Computed values

Task: estimate the SevenNet-l3i5 (machine-learned potential) result for NiAg [R-3m] (+0.5% uniaxial strain along [0001]) (remark: without LO-TO splitting).
Answer: highest-frequency Γ mode without LO–TO splitting 225 1/cm

Task: estimate the rev-vdW-DF2 result for gamma-CuBr [F-43m] (remark: without LO-TO splitting).
Answer: highest-frequency Γ mode without LO–TO splitting 126 1/cm
Measurements on CuBr (F-43m) find a highest zone-centre phonon of 138 cm⁻¹ (single crystal, 80 K, Raman).

Task: estimate the PBEsol result for Si$_{2}$CGe [I$\bar{4}$2d] (-1% (001) biaxial strain) (remark: without LO-TO splitting).
Answer: highest-frequency Γ mode without LO–TO splitting 714 1/cm

Task: estimate the PBE result for Pb$_{2}$NI [R$\bar{3}$m] (remark: without LO-TO splitting).
Answer: highest-frequency Γ mode without LO–TO splitting 281 1/cm

Q: What does MACE-MPA-0 (machine-learned potential) give for Lu2GaAlO6 [Cm] (remark: without LO-TO splitting)?
A: The highest-frequency Γ mode without LO–TO splitting is 728 1/cm.

Q: What does GFN1-xTB (tight binding) give for Si4GeSn3 [R3m] (remark: without LO-TO splitting)?
A: The highest-frequency Γ mode without LO–TO splitting is 382 1/cm.

Task: estimate the PET-OMat-S (machine-learned potential) result for In$_{2}$AlP$_{2}$Sb [Imm2] (remark: without LO-TO splitting).
Answer: highest-frequency Γ mode without LO–TO splitting 355 1/cm

Task: estimate the PET-MAD-S 1.6 (machine-learned potential) result for WMo$_{2}$ [P$\bar{3}$m1] (-1% (0001) biaxial strain) (remark: without LO-TO splitting).
Answer: highest-frequency Γ mode without LO–TO splitting 203 1/cm